C8H8ClNO6 [P-1], at 4 GPa by rVV10 → volume 8.5 Å³ per atom [experiment: C8H8ClNO6 (P-1) at ambient pressure: volume = 10.37 Å³/atom (223 K, diffraction)]
intermetallic CrIr$_3$ [P6$_3$/mmc], +2.25% strain applied along the [0001] axis by DFT-LDA → calculated band gap 0.00 eV
SbTeSe$_3$ [P2$_1$/m] by GGA-PBEsol → formation energy -0.05 eV per atom
barium indium telluride (BaIn$_2$Te$_4$) [I422] by vdW-DF3-opt1 → calculated band gap 0.89 eV
ZrMnTe4 [P-3m1] by MGGAC → net magnetic moment 0.50 μB per atom
Se [C2/c] by rev-vdW-DF2 → calculated smallest direct gap 0.695 eV [experiment: Se (P3221): smallest direct gap = 1.95 eV (at an unstated temperature)]
C$_{28}$H$_{18}$N$_2$O$_2$ [P2$_1$/c], at 3 GPa by r2SCAN+D3(BJ) → longest distance from H to its first shell of neighbours 1.081 Å, change in volume -12.63 %
FeNa$_2$GeS$_4$ [C2], ↑↑↓ by HSE → net magnetic moment 0.17 μB per atom
magnesium cadmium mercury selenide (Mg$_3$Cd$_2$HgSe$_6$) [P3m1] by r²SCAN → volume 27.7 Å³ per atom
Al$_4$CdSbAs$_3$Se [Pm], +2.25% (100) biaxial strain, out-of-plane dimension fixed by mBEEF → mean electron effective mass 0.12 electron masses
orthorhombic perovskite TiMgO$_3$ by HSE → density 4.088 g/cm³, mean distance to the nearest neighbour 1.963 Å, lattice constant a 5.254 Å, lattice constant b 7.383 Å, lattice constant c 5.033 Å, mean distance from the Mg site to its 8 nearest neighbours 2.308 Å [experiment: TiMgO3 (R-3): density = 3.91 g/cm³ (298 K)]
Co2Fe2Ni3 [Cm] by SevenNet-l3i5 (machine-learned potential) → lowest optical phonon at the zone centre (negative if imaginary) 140.3 cm⁻¹